Calculated properties

| Compound | Space group | Case | experimental value | Theory | Remark | Theoretical smallest direct band-gap energy E_g,dir [eV] |
|---|---|---|---|---|---|---|
| triclinic AgPd(IO3)3 | P-1 | on the r2SCAN structure | - | DD-RSH-CAM with spin-orbit coupling | - | 4.97 |
| defect chalcopyrite HgIn2Te4 | I-4 | on the r2SCAN+rVV10 structure | band gap = 0.86 eV (defect chalcopyrite (uncertain), 298 K) | HLE17 | - | 0.98 |
| α-molybdenum(VI) oxide | - | on the r2SCAN+rVV10 structure | MoO3 (orthorhombic alpha-MoO3, Pnma): smallest direct gap = 3.2 eV (nanostructure, diffuse reflectance spectroscopy) | GLLB-SC | - | 4.40 |
| LBO (lithium triborate) | - | - | band gap = 7.78 eV (298 K, direct) | BLYP | - | 6.37 |
| chrysoberyl (beryllium aluminum oxide) | - | on the r2SCAN structure | band gap = 9.0 eV (single crystal, 300 K, estimate from VUV reflection and luminescence excitation spectra) | B3LYP | - | 8.83 |
| ZrSeS | P3m1 | on the r2SCAN+rVV10 structure | - | LC-ωPBE | - | 6.57 |
| monoclinic K2CuGa3Se6 | C2/c | - | - | r2SCAN-L | - | 1.41 |
| rhombohedral LaAlO3 | R-3c | - | band gap = 5.6 eV (single crystal, optical measurement) | PBE0 | - | 6.25 |
| BaHgS2 | Pmc21 | on the r2SCAN+rVV10 structure | - | B3LYP | - | 2.36 |
| ZnIn2Te4 | I-4 | on the r2SCAN+rVV10 structure | smallest direct gap = 1.87 eV (reflectivity) | HISS | - | 2.02 |
| hexagonal perovskite Ba5Nb4O15 | - | - | smallest direct gap = 3.9 eV (powder, diffuse reflectance) | PBE0 | - | 5.02 |
| perovskite strontium germanate | - | - | smallest direct gap = 3.5 eV (cubic perovskite) | B3LYP | - | 2.54 |
| orthorhombic strontium indate | Pnma | on the r2SCAN structure | band gap = 3.6 eV (tunnel structure) | r2SCAN0 | - | 4.64 |
| monoclinic Li2WO3(TeO3) | P2_1/c | - | - | DFT (PBE) | - | 3.56 |
| rhombohedral Na3Sn2ClF6 | R-3c | - | - | LAK | - | 3.98 |
| rock-salt neodymium mononitride | - | on the r2SCAN structure | - | CAM-B3LYP | 4f levels left out | 3.39 |
| chalcopyrite silver aluminium selenide | I-42d | on the r2SCAN structure | band gap = 2.55 eV (chalcopyrite) | DD-r2SCANH with spin-orbit coupling | - | 2.72 |
| Hg2SO4 | P2/c | - | - | r2SCAN+D4 | - | 3.22 |
| thio-LISICON Li4GeS4 | - | on the r2SCAN structure | band gap = 4.13 eV (orthorhombic) | r2SCAN0 | - | 4.62 |
| Ba6SbB3S12 | P21/c | on the r2SCAN+rVV10 structure | - | PBEsol-1/2 | - | 3.30 |
| cubic Ce3Pd3Bi4 | I-43d | - | - | optB88-vdW | - | 0.23 |
| orthorhombic Ba2InSbSe5 | Cmc2_1 | on the r2SCAN+rVV10 structure | - | r2SCANh | - | 2.12 |
| ZnSc2S4 | Fd-3m | on the r2SCAN structure | optical gap = 2.1 eV (spinel, optical absorption) | DD-RSH-CAM with spin-orbit coupling | - | 2.00 |
| cubic platinum diarsenide | Pa-3 | - | - | HSEsol | - | 1.50 |